Sb2SO6 (C2/c) by r2SCAN meta-GGA (remark: doubtful: two programs disagree under PBEsol) => hole effective mass mh* harmonically averaged over directions 1.195 m_e
rock-salt ScN (Fm-3m, cubic) by r2SCAN meta-GGA (remark: without LO-TO splitting) => highest optical phonon frequency at Γ 306 1/cm [experiment: ScN (Fm-3m): highest zone-centre phonon 340.7 cm⁻¹ (film, spectroscopic ellipsometry)]
CuSCO3F3 (R-3, rhombohedral) by DFT-LDA => hole effective mass mh* harmonically averaged over directions 4.318 m_e
Ba2MgInZn2Ga4 (C222) by r²SCAN+D3(BJ) => volume 23 Å3/atom